Simulation summary

hybrid DFT (HSE06) run on orthorhombic Al₈P₅As₃ [Amm2], Amm2 order with 54% unlike pairs finished: V/N = 21.4 Å^3/atom
PBEsol+D3(BJ) run on tetragonal PbCdTeSe [P4/mmm] finished: mean density of states in a window of roughly ±0.2 eV centred on E_F = 0.165 states/eV per atom, mean Fermi speed = 6.861 10⁵ m/s
AM05 run on Ta2MnIn [P4/mmm] finished: formation enthalpy = 0.03 eV atom⁻¹
hybrid DFT (HSE06) run on orthorhombic Au₃Cu [Pmmn] finished: V/N = 16.3 Å^3/atom; vs experiment: Au3Cu (Pm-3m): volume = 15.76 Å³/atom (diffraction)
SevenNet-0 (machine-learned potential) run on monoclinic RuPt₄Ni₃Si₄ [Pm] finished: isotropic shear modulus μ (Hill approximation) = 26.99 GPa, Young's modulus (Voigt–Reuss–Hill average) = 77.48 GPa, isotropic Poisson ratio (VRH) = 0.436, aggregate compressional wave velocity V_P = 4.392 km s⁻¹, transverse elastic wave velocity in the polycrystal = 1.484 km s⁻¹, Debye temperature Θ_D from the average sound velocity = 212.6 K
PET-OMat-S (machine-learned potential) run on rhombohedral W₅Al₂C₃ [R3̄m] finished: elastic constant C44 = 114.2 GPa, isotropic Poisson ratio (VRH) = 0.310, aggregate compressional wave velocity V_P = 5.133 km s⁻¹, transverse elastic wave velocity in the polycrystal = 2.695 km s⁻¹, Debye temperature Θ_D from the average sound velocity = 382.4 K
PET-MAD-S 1.6 (machine-learned potential) run on orthorhombic TiNbRh₆Tl₄ [Cmmm] finished: V/N = 17.3 Å^3/atom
TM run on triclinic C₈Br₈O₂Te₂ [P1̄] finished: theoretical band gap E_g = 0.83 eV
hybrid DFT (HSE06) run on tetragonal Cs₂KMoBrCl₅ [I4mm] finished: highest spin moment of any atom = 2.540 μB
r2SCAN+D3(BJ) run on triclinic C₆H₁₄N₄O₄Te₂ [P1̄] (remark: doubtful) finished: CBM effective mass = 3.34 m0
DFT-PBEsol run on cubic Ag₃P [Pm3̄m] finished: V/N = 26.3 Å^3/atom
DFT-PBEsol run on BaGa [P-1] finished: bulk modulus B = 27 GPa
hybrid DFT (HSE06) run on trigonal Sn₃Pb₃Se₅Te [P3m1] (remark: doubtful: it includes the strain energy of another functional's geometry) finished: formation enthalpy = -0.48 eV atom⁻¹
DFT (r2SCAN) run on rhombohedral TlICl₆ [R3̄m] finished: harmonic mean of the directional hole effective masses = 2.092 m0
DFT-PBEsol run on hexagonal Li₃N [P6/mmm], -2.4% biaxial strain in the (0001) plane finished: harmonic mean of the directional hole effective masses = 1.347 m0, ΔE vs. the undeformed cell = 7.629 meV/atom, mean in-plane normal stress in the tension-positive convention = -4.380 GPa
DFT (r2SCAN) run on tetragonal Mg₂Zn₂SeTe₃ [P4̄m2] finished: formation enthalpy = -0.84 eV atom⁻¹
DFT-PBEsol run on rhombohedral Mg₃HgZnTe₅ [R3m] finished: harmonic mean of the directional hole effective masses = 0.202 m0
rev-vdW-DF2 run on 1T-VTe2 [P-3m1], -1.5% biaxial strain in the (0001) plane finished: V/N = 24.7 Å^3/atom; vs experiment: unstrained VTe2 (C2/m): volume = 24.47 Å³/atom (diffraction)
SevenNet-l3i5 (machine-learned potential) run on cubic YTiCl₆ [Fm3̄m] finished: V/N = 32.5 Å^3/atom
DFT (r2SCAN) run on orthorhombic TaWCo₆ [Pmm2], +2% biaxial strain in the (001) plane, other dimensions held finished: theoretical band gap E_g = 0.00 eV
MACE-MPA-0 (machine-learned potential) run on orthorhombic RbTlLi₂Cd₂Te₄ [C222] finished: formation enthalpy = -0.74 eV atom⁻¹
HSE06+D3 run on monoclinic Hf₃PtS₂Se₆ [P2/m] finished: theoretical E_g^dir = 0.925 eV
hybrid DFT (HSE06) run on orthorhombic MnSn₂TaO₈ [Immm] finished: V/N = 11.6 Å^3/atom
r2SCANh run on monoclinic Cu₂HgSnSSe₃ [Cm], -1.5% uniaxial strain along [001], other dimensions held finished: theoretical band gap E_g = 0.38 eV